Simulation summary

When CoAu3AgCd3 (P4mm) is calculated with WC, the electronic density of states near the Fermi level (within about 0.2 eV) is 0.562 states/eV per atom, the spin polarisation near the Fermi level is -46.95 % and the largest on-site spin moment is 1.439 Bohr magnetons. We ran DFT (r2SCAN) on Laves phase KBi2 (remark: doubtful: the k-mesh, or the interpolation on it, may be too coarse) and found that its electronic density of states near the Fermi level (within about 0.2 eV) is 0.629 states/eV per atom. When Zr2W2C3 (R3m) (-0.5% (0001) biaxial strain) is calculated with DFT-LDA, the electronic density of states near the Fermi level (within about 0.2 eV) is 0.433 states/eV per atom. When TiTa3NbC5 (R3m) (-3% uniaxial strain along [0001], other dimensions held) is calculated with DFT (r2SCAN), the electronic density of states near the Fermi level (within about 0.2 eV) is 0.261 states/eV per atom. We ran DFT (PBEsol) on ScAl2Sb3 (P-6m2) and found that its electronic density of states near the Fermi level (within about 0.2 eV) is 0.475 states/eV per atom. We ran rVV10 on PbSi3C3Sn (P3m1) and found that its electronic density of states near the Fermi level (within about 0.2 eV) is 0.216 states/eV per atom. We ran LAK on NiFe (Pm-3m) (pressure: 7.5 GPa) and found that its electronic density of states near the Fermi level (within about 0.2 eV) is 1.391 states/eV per atom, its spin polarisation near the Fermi level is -79.67 % and its largest on-site spin moment is 3.197 Bohr magnetons. Experiment gives NiFe (alloy, Fm-3m) at ambient pressure an ordered moment of 2.6 μB (for Fe, neutron diffuse scattering). We ran rVV10 on LaNi2Si2 (I4/mmm) and found that its electronic density of states near the Fermi level (within about 0.2 eV) is 0.768 states/eV per atom. When PbCaFeTaO6 (F-43m) (at 3 GPa) is calculated with DFT (PBE), the electronic density of states near the Fermi level (within about 0.2 eV) is 0.409 states/eV per atom, the spin polarisation near the Fermi level is -100 % and the largest on-site spin moment is 0.841 Bohr magnetons. When Ni4GeSi3 (Pm) (+2.4% biaxial strain in the (001) plane) is calculated with DFT (PBEsol), the electronic density of states near the Fermi level (within about 0.2 eV) is 0.248 states/eV per atom, the strain energy Es is 11.13 meV atom⁻¹ and the average of the two in-plane principal stresses (tension taken as positive) is 6.119 GPa. We ran DFT (PBE) on AgCu4CoSn2 (R3m) and found that its electronic density of states near the Fermi level (within about 0.2 eV) is 0.470 states/eV per atom. We ran DFT-LDA on Ti4CN3 (Cmmm) and found that its electronic density of states near the Fermi level (within about 0.2 eV) is 0.351 states/eV per atom.